Calculated properties

crystal  space group  system  method  result  experiment
α-CuAlCl4  -  -0.5% axial strain in the [001] direction  DFT-PBEsol  lattice constant a 5.415 Å; lattice constant c 9.827 Å; density 2.678 g/cm³; mean distance to the nearest neighbour 2.181 Å; shortest distance from Cl to its first shell of neighbours 2.158 Å; longest distance from Cl to its first shell of neighbours 2.296 Å  unstrained CuAlCl4 (P-42c): a = 5.43, c = 10.096 Å (single crystal, single-crystal X-ray diffraction)
Sr2NbTiO6  P4/mmm  at 3 GPa  DFT-PBEsol  lattice constant a 5.565 Å; lattice constant c 3.948 Å; density 5.596 g/cm³; mean distance to the nearest neighbour 2.127 Å; mean distance from the Nb site to its 6 nearest neighbours 1.977 Å  -
K3NaFeCl6  R-3m, #166  -  DFT-r2SCAN  lattice constant a 12.77 Å; lattice constant c 6.718 Å; density 2.146 g/cm³; mean distance to the nearest neighbour 2.681 Å  K3NaFeCl6 (rinneite, R-3c): density = 2.35 g/cm³ (specific gravity)
α-quartz SiO2  -  under biaxial strain of -1% in the (0001) plane  DFT-PBEsol  lattice constant a 4.909 Å; lattice constant c 5.464 Å; density 2.625 g/cm³; mean distance to the nearest neighbour 1.620 Å; shortest distance from O to its first shell of neighbours 1.620 Å; longest distance from O to its first shell of neighbours 1.625 Å  unstrained SiO2 (low quartz (trigonal), P3121): a = 4.91, c = 5.4 Å (low-temperature form, called beta in source); unstrained SiO2 (β-quartz (low-temperature, trigonal), P3121): density = 2.65 g/cm³ (298 K)
TbNiSi  Pnma  -  DFT-PBE  lattice constant a 6.906 Å; lattice constant b 4.178 Å; lattice constant c 7.135 Å  -
BaGa2As2  P21/c, #14  external pressure of 1.5 GPa  DFT-PBEsol  lattice constant a 7.347 Å; lattice constant b 9.700 Å; lattice constant c 7.598 Å; density 5.798 g/cm³; mean distance to the nearest neighbour 2.644 Å; shortest distance from As to its first shell of neighbours 2.498 Å  BaGa2As2 (P21/c): a = 7.495 Å (single crystal, single-crystal X-ray diffraction, on the paper's own axes); BaGa2As2 (phase not stated) at ambient pressure: density = 5.53 g/cm³ (200 K, calculated from X-ray cell)
rutile-type RuO2  -  -  DFT-PBEsol  lattice constant a 4.461 Å; lattice constant c 3.088 Å; density 7.191 g/cm³; mean distance to the nearest neighbour 1.931 Å  a = 4.51, c = 3.11 Å (tetragonal), density = 7 g/cm³
IrNiO4  Cmmm  -  PBE+U  lattice constant a 6.343 Å; lattice constant b 6.563 Å; lattice constant c 3.117 Å  -
ZnSiO3  C2/m, #12  -  DFT-PBEsol  lattice constant a 12.19 Å; lattice constant b 2.818 Å; lattice constant c 5.723 Å; density 4.958 g/cm³; mean distance to the nearest neighbour 1.764 Å; β of the conventional cell 105.4 °  ZnSiO3 (ilmenite, R-3): density = 5.253 g/cm³ (X-ray density, powder X-ray diffraction)
Mn2S3O9  P63/m  -  PBE+U  lattice constant a 8.082 Å; lattice constant c 7.731 Å  -
GdFe2CoGe2  P6/mmm  -  PBE+U  lattice constant a 9.163 Å; lattice constant c 3.759 Å  -
Ge2TeSe  Pmc21, #26  -  rVV10  lattice constant a 4.115 Å; lattice constant b 4.579 Å; lattice constant c 11.71 Å; density 5.296 g/cm³; mean distance to the nearest neighbour 2.668 Å  -
TaGe2  I4/mmm, #139  -  DFT-r2SCAN  lattice constant a 3.379 Å; lattice constant c 8.457 Å; density 11.22 g/cm³; mean distance to the nearest neighbour 2.763 Å; shortest distance from Ta to another atom 2.763 Å  TaGe2 (CrSi2 type, P6222): density = 11.392 g/cm³ (X-ray density)
AsMn2SbO6  R3m  +1.5% biaxial strain in the (0001) plane  DFT-PBE  lattice constant a 5.675 Å; lattice constant c 14.46 Å; density 4.972 g/cm³; mean distance to the nearest neighbour 1.936 Å; shortest distance from As to its first shell of neighbours 1.870 Å; longest distance from As to its first shell of neighbours 1.870 Å  -
Pr4CoIn6Ga6  Im-3m  -  DFT-PBE  lattice constant a 9.188 Å  -
Ga3PAs2  P63mc, #186  -  DFT-PBEsol  lattice constant a 3.936 Å; lattice constant c 19.47 Å; density 4.958 g/cm³; mean distance to the nearest neighbour 2.401 Å  -
Tl6Ti2VF18  P-3m1, #164  -  PBE+U  lattice constant a 11.15 Å; lattice constant c 5.126 Å  -
TaNbW2C2N2  Pmm2, #25  under biaxial strain of +1.5% in the (001) plane  DFT-r2SCAN  lattice constant a 2.902 Å; lattice constant b 2.980 Å; lattice constant c 10.08 Å; density 13.21 g/cm³; mean distance to the nearest neighbour 2.220 Å; shortest distance from Ta to its first shell of neighbours 2.198 Å  -
Zn4Te3S  Cm, #8  +1% axial strain in the [010] direction  DFT-PBEsol  lattice constant a 15.41 Å; lattice constant b 4.209 Å; lattice constant c 7.165 Å; density 5.453 g/cm³; mean distance to the nearest neighbour 2.482 Å; shortest distance from S to its first shell of neighbours 2.365 Å  -
LaYSc2O6  P-3m1, #164  under biaxial strain of +1.5% in the (0001) plane  DFT (LDA)  lattice constant a 3.666 Å; lattice constant c 11.85 Å; density 4.982 g/cm³; mean distance to the nearest neighbour 2.080 Å; shortest distance from O to its first shell of neighbours 1.970 Å; longest distance from O to its first shell of neighbours 2.117 Å  -
MgZn4O5  C2/m, #12  -  DFT-r2SCAN  lattice constant a 9.978 Å; lattice constant b 3.012 Å; lattice constant c 7.369 Å; density 6.304 g/cm³; mean distance to the nearest neighbour 2.116 Å; β of the conventional cell 119.5 °  -
Ni3B  Pnma, #62  +1.2% axial strain in the [010] direction  DFT-r2SCAN  lattice constant a 5.129 Å; lattice constant b 6.635 Å; lattice constant c 4.323 Å; density 8.437 g/cm³; mean distance to the nearest neighbour 2.006 Å; shortest distance from B to its first shell of neighbours 2.005 Å  Ni3B (Pnma): a = 5.227, b = 6.613, c = 4.39 Å (powder XRD, on the paper's own axes); unstrained Ni3B (orthorhombic, Pnma): density = 8.2 g/cm³ (theoretical density)
Si2GeSn  P-4m2, #115  under biaxial strain of -0.75% in the (001) plane  DFT-PBE  lattice constant a 4.094 Å; lattice constant c 5.886 Å; density 4.165 g/cm³; mean distance to the nearest neighbour 2.492 Å; shortest distance from Si to its first shell of neighbours 2.461 Å; longest distance from Si to its first shell of neighbours 2.584 Å  -
Cd4HfSnO8  P2/m, #10  external pressure of 5 GPa  DFT-r2SCAN  lattice constant a 5.538 Å; lattice constant b 3.184 Å; lattice constant c 9.917 Å; density 8.309 g/cm³; mean distance to the nearest neighbour 2.119 Å; shortest distance from Cd to its first shell of neighbours 2.236 Å  -